DFT results

## zinc blende ZnTe
WC+SOC results
calculated smallest direct gap: 0.913 eV
measured: band gap = 2.26 eV (298 K)

## zinc blende BP (F-43m, No. 216), ε<sub>biax</sub> = -3% in the (111) plane
PBE0 results
calculated smallest direct gap: 4.553 eV
measured: BP (F-43m): smallest direct gap = 4.25 eV (film, photo- and electroreflectance)

## Cd2SSe (P-4m2), -0.8% biaxial strain in the (001) plane
HSE06@PBE results
calculated smallest direct gap: 1.619 eV

## YGaN<sub>2</sub> (P-4m2, No. 115)
GGA-PBEsol results
calculated smallest direct gap: 1.756 eV

## ZnO (F-43m, No. 216), ε<sub>biax</sub> = +2.25% in the (001) plane
GW (G0W0 from PBE) results
calculated smallest direct gap: 1.685 eV
measured: unstrained ZnO (zinc blende, F-43m): band gap = 3.27 eV

## δ-LiAlO<sub>2</sub>
r²SCAN results
calculated smallest direct gap: 7.465 eV

## sphalerite-type CdTe, ε<sub>biax</sub> = -1.5% in the (110) plane
GW (G0W0 from PBEsol) results
calculated smallest direct gap: 1.304 eV
measured: unstrained CdTe (cubic, F-43m): band gap = 1.44 eV (direct)

## layered LiRhO<sub>2</sub>, -0.8% strain applied along the [11-20] axis
GGA-PBE results
calculated smallest direct gap: 1.458 eV

## NaCl-type MgSe, +3% strain applied along the [110] axis
GGA-PBE results
calculated smallest direct gap: 2.286 eV
measured: unstrained MgSe (zinc blende, F-43m): band gap = 4.05 eV (300 K)

## ordered Ge<sub>0.5</sub>Si<sub>0.5</sub>C (P-4m2, No. 115), -0.5% strain applied along the [001] axis
HSE06@PBE results
calculated smallest direct gap: 2.635 eV

## InAlN2 (R-3m)
GGA-PBE results
calculated smallest direct gap: 1.885 eV
measured: Al0.5In0.5N (alloy, wurtzite, P63mc): optical gap = 2.56 eV (film, sputtered on sapphire, degenerate n-type 10^20-10^21 cm-3, Burstein-Moss shifted)

## zinc blende GaAs, P = 2 GPa
GGA-PBE results
calculated smallest direct gap: 0.354 eV
measured: GaAs (zincblende, F-43m) at ambient pressure: band gap = 1.43 eV

## AlBP2 (P-4m2), on the lattice of GaBP2
GGA-PBE results
calculated smallest direct gap: 0.652 eV

## CaCN<sub>2</sub> (R-3m, No. 166), ε<sub>biax</sub> = +1.6% in the (0001) plane
GW (G0W0 from PBE) results
calculated smallest direct gap: 6.026 eV

## zinc blende BSb
HSE results
calculated smallest direct gap: 3.605 eV

## NaCl-type NaBr, +2% strain applied along the [001] axis
r²SCAN results
calculated smallest direct gap: 4.974 eV
measured: unstrained NaBr (Fm-3m): band gap = 7.4 eV

## K2Se (Fm-3m), on the lattice of K2S
HSE06@PBE results
calculated smallest direct gap: 3.579 eV

## HfSnSe<sub>4</sub> (I-4, No. 82), lattice parameters set to HfSnS<sub>4</sub> values
HSE06@PBE results
calculated smallest direct gap: 2.117 eV

## MgO (Fm-3m, No. 225), ε<sub>biax</sub> = -1.2% in the (001) plane
GW (G0W0 from PBE) results
calculated smallest direct gap: 7.324 eV
measured: unstrained MgO (Fm-3m): band gap = 7.7 eV (approximate)

## 2H-AlN, ε<sub>biax</sub> = +1% in the (0001) plane
HSE results
calculated smallest direct gap: 5.271 eV
measured: unstrained AlN (adamantine, P63mc): band gap = 6.2 eV (300 K)

## TlCl (Fm-3m, No. 225)
GGA-PBEsol results
calculated smallest direct gap: 2.091 eV
measured: TlCl (Pm-3m): smallest direct gap = 3.42 eV

## antifluorite Na<sub>2</sub>Se
GW (G0W0 from PBE) results
calculated smallest direct gap: 3.690 eV

## LiBaF<sub>3</sub> (Pm-3m, No. 221), +2% strain applied along the [001] axis
HSE06@PBE results
calculated smallest direct gap: 8.733 eV
measured: unstrained LiBaF3 (Pm-3m): band gap = 9.8 eV

## half-Heusler TiNiSn, P = 7.5 GPa
r²SCAN results
calculated smallest direct gap: 1.439 eV